Computed values

[vdW-DF2] Pd₇Ir (space group Fm3̄m): volume = 16.8 A^3/atom
[PET-OMat-S (machine-learned potential)] Fe₂S₃N (space group Pm): volume = 12.1 A^3/atom
[PET-OMAD-S+D3(BJ) (machine-learned potential)] W₂HfS₈ (space group P3̄m1) (remark: doubtful: it relaxed to a cell whose proportions differ from the given one's by over 8%): volume = 23.2 A^3/atom
[PBEsol] Ru₂Y₂O₇ (space group Fd3̄m), -0.5% uniaxial strain along [001] (remark: doubtful): volume = 11.6 A^3/atom
[PET-OMat-S (machine-learned potential)] ZrBaO₃ (space group R3̄): volume = 16.8 A^3/atom; vs observed: ZrBaO3 (Pm-3m): volume 14.73 Å³/atom (diffraction)
[MS2] AlB2-type NbB₂: volume = 9.1 A^3/atom
[PET-OMat-S (machine-learned potential)] Pd₅Co₃ (space group P4/mmm), -1.5% biaxial strain in the (001) plane: volume = 13.6 A^3/atom
[r2SCAN] BiPd₅ (space group Cmme): volume = 16.4 A^3/atom